Within PET-OMat-S+D3(BJ) (machine-learned potential), PbSb2O6-type CaSb2O6 (P-31m) (-3% biaxial strain in the (0001) plane) is found to have a mean lattice thermal conductivity at 300 K of 12.03 W/(m K), a lattice thermal conductivity across the c axis at 300 K of 14.57 W/(m K), a lattice thermal conductivity along the c axis at 300 K of 6.951 W/(m K) and a mean lattice thermal conductivity at 300 K with a single isotope of each element of 12.17 W/(m K). Mg2SeTe (R-3m) (at 2 GPa) was studied in PBEsol (remark: doubtful), where its mean lattice thermal conductivity at 300 K equals 4.103 W/(m K), its lattice thermal conductivity across the c axis at 300 K equals 3.976 W/(m K), its lattice thermal conductivity along the c axis at 300 K equals 4.356 W/(m K) and its mean lattice thermal conductivity at 300 K with a single isotope of each element equals 4.184 W/(m K). rhombohedral MgHg2ZnTe4 (R3m) was studied in r2SCAN (remark: doubtful), where its mean lattice thermal conductivity at 300 K equals 1.152 W/(m K), its lattice thermal conductivity across the c axis at 300 K equals 1.391 W/(m K), its lattice thermal conductivity along the c axis at 300 K equals 0.674 W/(m K) and its mean lattice thermal conductivity at 300 K with a single isotope of each element equals 1.165 W/(m K). Within PET-OMAD-S (machine-learned potential), SnSi5 (I-4m2) (+3.6% uniaxial strain along [110]) is found to have a mean lattice thermal conductivity at 300 K of 30.53 W/(m K), a lattice thermal conductivity across the c axis at 300 K of 36.86 W/(m K) and a mean lattice thermal conductivity at 300 K with a single isotope of each element of 32.59 W/(m K). Within PET-OMAD-S (machine-learned potential), InAl2BN4 (P-42m) (+1.2% uniaxial strain along [001]) is found to have a mean lattice thermal conductivity at 300 K of 46.63 W/(m K), a lattice thermal conductivity across the c axis at 300 K of 48.04 W/(m K), a lattice thermal conductivity along the c axis at 300 K of 43.83 W/(m K) and a mean lattice thermal conductivity at 300 K with a single isotope of each element of 47.05 W/(m K). Within rev-vdW-DF2, hexagonal BiSeBr (P63mc) (remark: doubtful: two programs disagree under rev-vdW-DF2) is found to have a mean lattice thermal conductivity at 300 K of 2.394 W/(m K), a lattice thermal conductivity across the c axis at 300 K of 3.247 W/(m K), a lattice thermal conductivity along the c axis at 300 K of 0.688 W/(m K) and a mean lattice thermal conductivity at 300 K with a single isotope of each element of 2.410 W/(m K). Within PBEsol, zinc-blende HgSe (F-43m) is found to have a mean lattice thermal conductivity at 300 K of 1.380 W/(m K) and a mean lattice thermal conductivity at 300 K with a single isotope of each element of 1.384 W/(m K). In the lab, HgSe (F-43m) shows a thermal conductivity of 0.01 W/(cm K) (300 K, lattice part). fluorite-type SrCl2 (Fm-3m) (-3% biaxial strain parallel to (001)) was studied in PET-MAD-S 1.6+D3(BJ) (machine-learned potential), where its mean lattice thermal conductivity at 300 K equals 4.268 W/(m K), its lattice thermal conductivity across the c axis at 300 K equals 4.314 W/(m K), its lattice thermal conductivity along the c axis at 300 K equals 4.178 W/(m K) and its mean lattice thermal conductivity at 300 K with a single isotope of each element equals 4.311 W/(m K). Measurements on unstrained SrCl2 (Fm-3m) find a thermal conductivity of 2.2074 W/(m K) (ceramic, 299.01 K, 99% dense, hot pressed with 3 vol% TiO2, corrected for radiation and TiO2, radial heat flow), a thermal conductivity of 2.11 W/(m K) (ceramic, 300 K, hot-pressed, impure, corrected for 3 vol% TiO2 opacifier) and a thermal conductivity of 2.2074 W/(m K) (ceramic, 299.01 K, hot pressed with 3 vol% TiO2, corrected for TiO2 and radiation, radial heat flow). Within PET-OMat-S (machine-learned potential), trigonal C3Ge2Si (P3m1) is found to have a mean lattice thermal conductivity at 300 K of 155.7 W/(m K), a lattice thermal conductivity across the c axis at 300 K of 176.8 W/(m K), a lattice thermal conductivity along the c axis at 300 K of 113.4 W/(m K) and a mean lattice thermal conductivity at 300 K with a single isotope of each element of 271.7 W/(m K). Within r2SCAN, trigonal CsNaZn2P2 (P-3m1) is found to have a mean lattice thermal conductivity at 300 K of 3.156 W/(m K), a lattice thermal conductivity across the c axis at 300 K of 4.276 W/(m K), a lattice thermal conductivity along the c axis at 300 K of 0.915 W/(m K) and a mean lattice thermal conductivity at 300 K with a single isotope of each element of 3.228 W/(m K). Within PBEsol, monoclinic CuScO2 (C2/m) is found to have a mean lattice thermal conductivity at 300 K of 16.86 W/(m K), a lattice thermal conductivity across the c axis at 300 K of 15.52 W/(m K), a lattice thermal conductivity along the c axis at 300 K of 19.52 W/(m K) and a mean lattice thermal conductivity at 300 K with a single isotope of each element of 17.06 W/(m K). Within r2SCAN, AlSb is found to have a mean lattice thermal conductivity at 300 K of 61.70 W/(m K) and a mean lattice thermal conductivity at 300 K with a single isotope of each element of 65.13 W/(m K). In experiments on it, the thermal conductivity is 0.6 W/(cm K) (298 K, lattice part). hexagonal RbYTe2 (P63/mmc) was studied in PET-MAD-S 1.6 (machine-learned potential), where its mean lattice thermal conductivity at 300 K equals 2.696 W/(m K), its lattice thermal conductivity across the c axis at 300 K equals 3.226 W/(m K), its lattice thermal conductivity along the c axis at 300 K equals 1.637 W/(m K) and its mean lattice thermal conductivity at 300 K with a single isotope of each element equals 2.726 W/(m K). tetragonal Al2Te3 (I41md) was studied in PET-OMAD-S (machine-learned potential), where its mean lattice thermal conductivity at 300 K equals 0.598 W/(m K), its lattice thermal conductivity across the c axis at 300 K equals 0.604 W/(m K), its lattice thermal conductivity along the c axis at 300 K equals 0.587 W/(m K) and its mean lattice thermal conductivity at 300 K with a single isotope of each element equals 0.605 W/(m K). ScWN3 (Pm) was studied in PBEsol (remark: doubtful), where its mean lattice thermal conductivity at 300 K equals 16.66 W/(m K) and its mean lattice thermal conductivity at 300 K with a single isotope of each element equals 16.72 W/(m K). Within PET-OMat-S+D3(BJ) (machine-learned potential), Al2PSb (Pmc21) (-0.5% biaxial strain in the (001) plane) is found to have a mean lattice thermal conductivity at 300 K of 23.88 W/(m K) and a mean lattice thermal conductivity at 300 K with a single isotope of each element of 24.20 W/(m K). Within PET-MAD-S 1.6 (machine-learned potential), CdTe (Pnma) is found to have a mean lattice thermal conductivity at 300 K of 1.223 W/(m K) and a mean lattice thermal conductivity at 300 K with a single isotope of each element of 1.229 W/(m K). In experiments on CdTe (F-43m), the thermal conductivity is 6.2 W/(m K). rhombohedral Mg3Zn2O5 (R-3m) was studied in r2SCAN, where its mean lattice thermal conductivity at 300 K equals 10.81 W/(m K), its lattice thermal conductivity across the c axis at 300 K equals 12.68 W/(m K), its lattice thermal conductivity along the c axis at 300 K equals 7.069 W/(m K) and its mean lattice thermal conductivity at 300 K with a single isotope of each element equals 11.13 W/(m K). rhombohedral MgZn3S3Se (R3m) was studied in PBEsol (remark: doubtful), where its mean lattice thermal conductivity at 300 K equals 13.92 W/(m K), its lattice thermal conductivity across the c axis at 300 K equals 13.80 W/(m K) and its mean lattice thermal conductivity at 300 K with a single isotope of each element equals 14.49 W/(m K). orthorhombic ZnS (Pmmn) was studied in PET-OMat-S (machine-learned potential), where its mean lattice thermal conductivity at 300 K equals 6.770 W/(m K) and its mean lattice thermal conductivity at 300 K with a single isotope of each element equals 6.913 W/(m K). Experiment gives ZnS (sphalerite, F-43m) a thermal conductivity of 26.6 W/(m K) (single crystal, 273 K). Within PET-MAD-S 1.6+D3(BJ) (machine-learned potential), gamma-GaSe is found to have a mean lattice thermal conductivity at 300 K of 19.34 W/(m K), a lattice thermal conductivity across the c axis at 300 K of 28.10 W/(m K), a lattice thermal conductivity along the c axis at 300 K of 1.804 W/(m K) and a mean lattice thermal conductivity at 300 K with a single isotope of each element of 20.45 W/(m K). Experimentally, GaSe (P-6m2) has a thermal conductivity of 2 W/(m K) (single crystal, along c, 300 K, read from curves of Guseinov & Rasulov 1966) and a thermal conductivity of 16.2 W/(m K) (single crystal, in the basal plane, 300 K, read from curves of Guseinov & Rasulov 1966). Within PET-OMat-S (machine-learned potential), wurtzite-derived Mg2SbN3 (uniaxially strained by -2.4% along [001]) is found to have a mean lattice thermal conductivity at 300 K of 32.60 W/(m K) and a mean lattice thermal conductivity at 300 K with a single isotope of each element of 33.76 W/(m K). rock-salt MgSe (Fm-3m) (at 6 GPa) was studied in PET-OMAD-S (machine-learned potential), where its mean lattice thermal conductivity at 300 K equals 17.96 W/(m K) and its mean lattice thermal conductivity at 300 K with a single isotope of each element equals 18.99 W/(m K). α-GeTe (at a pressure of 1 GPa) was studied in r2SCAN (remark: doubtful), where its mean lattice thermal conductivity at 300 K equals 3.837 W/(m K), its lattice thermal conductivity across the c axis at 300 K equals 4.472 W/(m K) and its mean lattice thermal conductivity at 300 K with a single isotope of each element equals 3.952 W/(m K). When GeTe (R3m) at ambient pressure is measured, the thermal conductivity is 8 W/(m K) (300 K) and the thermal conductivity is 3 W/(m K) (300 K, lattice part). rhombohedral ZnSe (R3m) was studied in PET-MAD-S 1.6 (machine-learned potential), where its mean lattice thermal conductivity at 300 K equals 15.91 W/(m K), its lattice thermal conductivity across the c axis at 300 K equals 16.82 W/(m K) and its mean lattice thermal conductivity at 300 K with a single isotope of each element equals 16.81 W/(m K). Experiment gives ZnSe (F-43m) a thermal conductivity of 18 W/(m K) (polycrystal, CVD) and a thermal conductivity of 0.19 W/(cm K) (300 K, lattice part). Within r2SCAN, KNaMg2P2 (P4mm) is found to have a mean lattice thermal conductivity at 300 K of 1.797 W/(m K), a lattice thermal conductivity across the c axis at 300 K of 2.301 W/(m K), a lattice thermal conductivity along the c axis at 300 K of 0.787 W/(m K) and a mean lattice thermal conductivity at 300 K with a single isotope of each element of 1.818 W/(m K). orthorhombic Cu2ZnGeS2Se2 (Fmm2) was studied in PET-MAD-S 1.6 (machine-learned potential), where its mean lattice thermal conductivity at 300 K equals 5.826 W/(m K) and its mean lattice thermal conductivity at 300 K with a single isotope of each element equals 5.900 W/(m K). rhombohedral GaAl3As3P (R3m) was studied in PET-OMAD-S (machine-learned potential), where its mean lattice thermal conductivity at 300 K equals 30.71 W/(m K), its lattice thermal conductivity across the c axis at 300 K equals 29.50 W/(m K), its lattice thermal conductivity along the c axis at 300 K equals 33.15 W/(m K) and its mean lattice thermal conductivity at 300 K with a single isotope of each element equals 31.17 W/(m K). Within PET-OMat-S+D3(BJ) (machine-learned potential), tetragonal GeSiO4 (I41md) (uniaxially strained by -2% along [110]) is found to have a mean lattice thermal conductivity at 300 K of 30.32 W/(m K), a lattice thermal conductivity across the c axis at 300 K of 26.55 W/(m K), a lattice thermal conductivity along the c axis at 300 K of 37.88 W/(m K) and a mean lattice thermal conductivity at 300 K with a single isotope of each element of 31.47 W/(m K). Within r2SCAN, rhombohedral HgZn3Se4 (R3m) (remark: doubtful) is found to have a mean lattice thermal conductivity at 300 K of 2.158 W/(m K), a lattice thermal conductivity along the c axis at 300 K of 0.769 W/(m K) and a mean lattice thermal conductivity at 300 K with a single isotope of each element of 2.226 W/(m K). tetradymite-type Bi2Se2Te was studied in PET-MAD-S 1.6+D3(BJ) (machine-learned potential), where its mean lattice thermal conductivity at 300 K equals 2.132 W/(m K), its lattice thermal conductivity across the c axis at 300 K equals 2.649 W/(m K), its lattice thermal conductivity along the c axis at 300 K equals 1.097 W/(m K) and its mean lattice thermal conductivity at 300 K with a single isotope of each element equals 2.147 W/(m K). Measurements on it find a thermal conductivity of 1.45 W/(m K) (n-type). Within PET-MAD-S 1.6+D3(BJ) (machine-learned potential), CdI2-type SnSe2 is found to have a mean lattice thermal conductivity at 300 K of 5.519 W/(m K), a lattice thermal conductivity across the c axis at 300 K of 7.771 W/(m K), a lattice thermal conductivity along the c axis at 300 K of 1.014 W/(m K) and a mean lattice thermal conductivity at 300 K with a single isotope of each element of 5.615 W/(m K). In experiments on it, the thermal conductivity is 6.9 W/(m K) (single crystal, in the basal plane, 300 K, laser flash) and the thermal conductivity is 0.9 W/(m K) (single crystal, along c, 300 K, laser flash).